First-principles data

GGA-PBEsol run on Ga₂Ca₂O₅ in Ima2, -1% (001) biaxial strain finished: elastic strain energy = 2.356 meV per atom, mean in-plane stress (negative in compression) = -2.896 GPa
r2SCAN+D3(BJ) run on GaN₄ in C2/m finished: V/N = 9 Å³ per atom
r2SCAN meta-GGA run on In₄Cu₃Ni₅ in P3m1, at 12 gigapascals finished: unit-cell edge length a = 4.165 Å, lattice constant c = 10.36 Å, mass density = 10.06 g/cm³, mean nearest-neighbour distance = 2.520 Å, minimum distance from Cu to its nearest neighbors = 2.469 Å, maximum first-shell Cu–neighbour separation r_max = 2.990 Å
r2SCAN meta-GGA run on FePtSe4 in P21/c (remark: doubtful) finished: Debye temperature derived from elastic moduli = 325.1 K
DFT-LDA run on As2S2Se in R-3m finished: me* = 0.17 m_0
GGA-PBEsol run on copper in Fm-3m finished: V/N = 11 Å³ per atom; vs measured: volume 11.81 Å³/atom (diffraction)
GGA-PBEsol run on Al₄Ag₃LiBa₂ in P-4m2 finished: D(E) averaged from about 0.2 eV below to about 0.2 eV above EF = 0.640 states/eV per atom
r2SCAN meta-GGA run on Al₂CoTi in P4/mmm finished: V/N = 14 Å³ per atom
HSE06 hybrid DFT run on HfZr₄C₄ in I4/m finished: D(E) averaged from about 0.2 eV below to about 0.2 eV above EF = 0.216 states/eV per atom
PET-OMAD-S (machine-learned potential) run on In₂La₃Ge₄ in C2/m finished: V/N = 25 Å³ per atom
r2SCAN meta-GGA run on LiSeAsS in Cm, -1% (100) biaxial strain finished: photon energy at which the absorption coefficient reaches 10 μm⁻¹ = 0.771 eV, reflectance R at λ = 589 nm = 38.19 %, index of refraction n for 589 nm light = 2.868, extinction coefficient at 589 nm = 1.897, index of refraction n for 193 nm light = 2.075, extinction coefficient at 193 nm = 1.408
GGA-PBEsol run on PtNi2Sn4 in R-3m finished: V/N = 19 Å³ per atom